First-principles data

1. WMo3C4 (Pmn21), neutral Mo-on-W antisite, 32-atom cell, from the pure elements: PET-OMat-S (machine-learned potential) defect formation enthalpy ΔH$_f$ -0.1 eV
2. HgZn2S3, (11-20) film, about 8 Å thick (on the ordered crystal's own axes), with Te for the outermost S: PBEsol electron affinity (EA) 3.9 eV
3. CdSnO3 (Pnma), (100) surface, 11.2 Å film: r²SCAN E$_{surf}$ 1.4 J m-2
4. Zr$_7$In (Fm$\bar{3}$m), neutral Zr vacancy defect (next to 2 In and 10 Zr), indium-rich, 32 atoms/cell: PET-MAD-S 1.6 (machine-learned potential) defect formation enthalpy ΔH$_f$ 1.8 eV
5. CaPd$_7$ (Fm$\bar{3}$m), neutral Pd vacancy defect (next to 2 Ca and 10 Pd), palladium-rich, 32 atoms/cell: BEEF-vdW (remark: doubtful) defect formation enthalpy ΔH$_f$ 1.0 eV
6. Fe3Al2Si3 (P-1): LMBJ calculated largest spacing between adjacent energy levels near the Fermi level 0.289 eV, calculated energy gap between occupied and unoccupied states 0.289 eV [experimental value: band gap = 0.18 eV (polycrystal, Arrhenius plot of resistivity)]
7. TlHfS$_2$F (P2$_1$/m), (010) facet, 12.7-Å-thick slab: HISS+SOC IP 6.4 eV
8. Cd$_2$Sn$_4$SeS$_5$ (Amm2): HSE06 (remark: doubtful: it includes the strain energy of another functional's geometry) formation energy referenced to the I4/mmm phases of CdSn$_2$S$_3$ and CdSn$_2$Se$_3$ 5.998 meV per atom
9. TlSe-type InGaSe$_2$ (I4/mcm): PBEsol density of states within about 0.4 eV of the Fermi energy 0.126 states/eV per atom
10. YNbAsO (P4/nmm), neutral Y-on-Nb antisite, 32-atom supercell, referenced to the pure elements: r²SCAN (remark: doubtful) defect formation enthalpy ΔH$_f$ 0.7 eV
11. Cs2Na4CuAgO4 (Cmmm): r²SCAN formation energy -1.2 eV atom⁻¹
12. ZnCd3Hg2S6 (P1): HSE06 Θ$_D$ (elastic) 219.0 K
13. USi3 (Pm-3m), Zr substituting for U, 1 in 8: r²SCAN substitution energy E$_{sub}$ 0.6 eV
14. A15 Nb$_3$Ge, Re-on-Nb substitution, 1 out of 24: r²SCAN substitution energy E$_{sub}$ -0.1 eV
15. YGaAl$_2$ (P4/mmm): MS-B86bl density of states within about 0.4 eV of the Fermi energy 0.342 states/eV per atom
16. ScIrCoIn (F$\bar{4}$3m), Hf-on-Sc substitution, 1 out of 8: PBEsol (remark: doubtful: the k-mesh, or the interpolation on it, may be too coarse) density of states within about 0.4 eV of the Fermi energy 0.493 states/eV per atom
17. RuIr (I4$_1$/amd), (110) facet, 9.4-Å-thick slab: r²SCAN E$_{vac}$ − E$_F$ 4.8 eV
18. C14 TiZn2 (P63/mmc), (10-10) surface, 8.6 Å film: HSE06 density of states within about 0.2 eV of the Fermi energy 0.353 states/eV per atom, electron spin polarization in an energy window around E$_F$ 9.85 %, largest atomic spin magnetic moment 1.233 μ_B
19. Hg$_2$Zn$_3$S$_4$Se (Cm), (010) facet, 3.9-Å-thick slab: vdW-DF-cx calculated band gap 2.4 eV
20. BaAgSeF (P4/nmm), (100) facet, 6.5-Å-thick slab: PBEsol E$_{surf}$ 0.6 J m-2
21. MnCr$_2$SnO$_6$ (R3), Fe-on-Cr substitution (site 2 of 2), 1 out of 8: HSE06 (remark: doubtful) calculated largest spacing between adjacent energy levels near the Fermi level 2.260 eV
22. Ru$_2$BiO$_6$ (P$\bar{3}$1m), (11$\bar{2}$0) facet, 7.8-Å-thick slab: PBEsol density of states within about 0.2 eV of the Fermi energy 0.881 states/eV per atom
23. double hexagonal close-packed FeH, (11$\bar{2}$0) facet, 6.5-Å-thick slab: r²SCAN calculated band gap 0.0 eV
24. L12 TaRh$_3$, vanadium-on-Ta substitution, 1 out of 8: optB88-vdW density of states within about 0.4 eV of the Fermi energy 0.651 states/eV per atom
25. RuSn2 (I4/mcm), Zn substituting for Sn, 1 in 16: r²SCAN lattice constant a 6.354 Å, length of lattice vector c 5.783 Å, average of the 15 shortest interatomic distances from the doping site 3.224 Å, relative change in volume per atom -0.616 %
26. SnSi$_6$ (C2/m), neutral Si vacancy defect (site 5 of 6), silicon-rich, 42 atoms/cell: AM05 (remark: doubtful: it includes the strain energy of another functional's geometry) defect formation enthalpy ΔH$_f$ 3.2 eV
27. Si (P21/m), (010) surface, 3.8 Å film, hydrogen-capped: HSE06 electron affinity (EA) 2.3 eV
28. VP$_2$S$_6$ (R3): PET-OMat-S+D3(BJ) (machine-learned potential) B$_0$ 21 GPa
29. GaSH (P1), As-on-S substitution (site 1 of 2), 1 out of 8: HSE06+D3(BJ) calculated largest spacing between adjacent energy levels near the Fermi level 1.771 eV, calculated energy gap between occupied and unoccupied states 0.590 eV, net magnetic moment of the simulation cell (spin only) 1 μ_B, largest atomic spin magnetic moment 0.265 μ_B
30. Sc$_2$SbS (R$\bar{3}$m), (10$\bar{1}$0) facet, 9.9-Å-thick slab: r²SCAN density of states within about 0.2 eV of the Fermi energy 0.564 states/eV per atom
31. SmCoSb2 (P4/nmm), (101) surface, 7.8 Å film: PBEsol E$_{vac}$ − E$_F$ 4.2 eV
32. Pd$_9$NiSn$_2$ (P4/mmm), Cd-on-Pd substitution (site 2 of 4), 11.1% Cd substitution: r2SCAN-L density of states within about 0.4 eV of the Fermi energy 0.725 states/eV per atom, electron spin polarization in an energy window around E$_F$ -31.64 %, net magnetic moment of the simulation cell (spin only) 1.153 μ_B, largest atomic spin magnetic moment 0.805 μ_B